rock-salt PbS
functional: r2SCAN+rVV10
mean atomic volume: 26.2 Å³/atom
observed: volume = 25.86 Å³/atom (120 K, diffraction)

C<sub>2</sub>Nb<sub>3</sub>VZn<sub>2</sub> (space group P3m1, No. 156)
functional: PBEsol
mean atomic volume: 13.6 Å³/atom

CSi<sub>6</sub>Sn (space group Pm, No. 6), (100) biaxial strain, ε = -1.5%
functional: r2SCAN
mean atomic volume: 18.1 Å³/atom

Ba<sub>2</sub>HfO<sub>6</sub>Zr (space group Fm-3m, No. 225)
functional: MACE-MPA-0+D3(BJ) (machine-learned potential)
mean atomic volume: 14.9 Å³/atom

ordered In0.5Ga0.25Al0.25P0.75Sb0.25 (space group Cm)
functional: PBEsol
mean atomic volume: 24.7 Å³/atom

K2NiF4-type Ba<sub>2</sub>O<sub>4</sub>Zr, P = 9 GPa
functional: r2SCAN+D3(BJ)
mean atomic volume: 15.7 Å³/atom
observed: Ba2O4Zr (I4/mmm) at ambient pressure: volume = 17.16 Å³/atom (diffraction)

Ge<sub>3</sub>Pb<sub>2</sub> (space group R3m, No. 160)
functional: PET-OMAD-S (machine-learned potential)
mean atomic volume: 29.8 Å³/atom

HfZn2Sb (space group I-4m2)
functional: OFR2
mean atomic volume: 17.8 Å³/atom

K2NaInI4 (space group P2/m)
functional: mBEEF
mean atomic volume: 42.8 Å³/atom

O<sub>4</sub>SnSr<sub>2</sub> (space group Cmce, No. 64), (100) biaxial strain, ε = -1%
functional: rigid-ion Morse (force field)
remark: doubtful
mean atomic volume: 14.8 Å³/atom

Lu2ZnSb (space group Amm2)
functional: PBEsol
mean atomic volume: 22.9 Å³/atom

As<sub>5</sub>BGa<sub>4</sub> (space group R3m, No. 160)
functional: GFN1-xTB (tight binding)
mean atomic volume: 21.8 Å³/atom

CuAu-ordered AlGaN<sub>2</sub> (space group P-4m2, No. 115), P = 6 GPa
functional: PBEsol
mean atomic volume: 10.6 Å³/atom

AlHO<sub>3</sub>Sr<sub>2</sub> (space group I4mm, No. 107)
functional: r2SCAN
mean atomic volume: 12.9 Å³/atom

O<sub>2</sub>S (space group C2/c, No. 15)
functional: r2SCAN+D3(BJ)
mean atomic volume: 13.7 Å³/atom
observed: O2S (Aea2): volume = 18.45 Å³/atom (143 K, diffraction)

Ag<sub>2</sub>CdSe<sub>4</sub>Sn (space group I-42m, No. 121)
functional: r2SCAN
mean atomic volume: 28.0 Å³/atom

CaCsI<sub>6</sub>La (space group P312, No. 149)
functional: vdW-DF3-opt1
remark: doubtful: it relaxed to a cell whose proportions differ from the given one's by over 8%
mean atomic volume: 48.9 Å³/atom

AgLaPt<sub>2</sub>Tl<sub>2</sub> (space group Cccm, No. 66)
functional: HSE06
mean atomic volume: 22.2 Å³/atom

SSc<sub>2</sub>Se<sub>2</sub> (space group Immm, No. 71), P = 1 GPa
functional: MACE-MPA-0 (machine-learned potential)
mean atomic volume: 22.9 Å³/atom

AsLaNi (space group I4<sub>1</sub>md, No. 109)
functional: r2SCAN
mean atomic volume: 20.5 Å³/atom

Sc6Al2CN (space group Fm-3m), -1.2% uniaxial strain along [111]
functional: PET-OMAD-S (machine-learned potential)
mean atomic volume: 17.2 Å³/atom

V5Ni (space group P2/m)
functional: r2SCAN+rVV10
mean atomic volume: 12.6 Å³/atom

Cl<sub>6</sub>Cs<sub>2</sub>GeHg (space group Fm-3m, No. 225)
functional: PBEsol
mean atomic volume: 28.8 Å³/atom

HgTe<sub>2</sub>Zn (space group P3m1, No. 156), (11-20) biaxial strain, ε = -1.5%
functional: PBEsol
mean atomic volume: 30.7 Å³/atom

MgHg4SeTe4 (space group Imm2), at 2 GPa
functional: GAM
mean atomic volume: 34.9 Å³/atom

Br<sub>4</sub>In<sub>3</sub>Tl (space group Cmmm, No. 65)
functional: PBEsol
mean atomic volume: 34.5 Å³/atom

GaS (space group R-3m, No. 166)
functional: r2SCAN+D3(BJ)
mean atomic volume: 21.5 Å³/atom
observed: GaS (P63/mmc): volume = 21.57 Å³/atom (diffraction)

AgSn4 (space group Ccce)
functional: MACE-MPA-0 (machine-learned potential)
mean atomic volume: 26.4 Å³/atom

In<sub>2</sub>NZr<sub>2</sub> (space group R-3m, No. 166)
functional: r2SCAN+SOC
mean atomic volume: 19.3 Å³/atom

CoPt3 (space group Pm-3m), -1.5% biaxial strain in the (001) plane
functional: r2SCAN
mean atomic volume: 14.3 Å³/atom
observed: unstrained CoPt3 (Pm-3m): volume = 14.06 Å³/atom (diffraction)

Co<sub>2</sub>In<sub>3</sub>Ni (space group P4/mmm, No. 123)
functional: HISS
remark: doubtful
mean atomic volume: 16.4 Å³/atom

Au2SnSb (space group R-3m), -1.5% biaxial strain in the (11-20) plane
functional: r2SCAN
mean atomic volume: 22.8 Å³/atom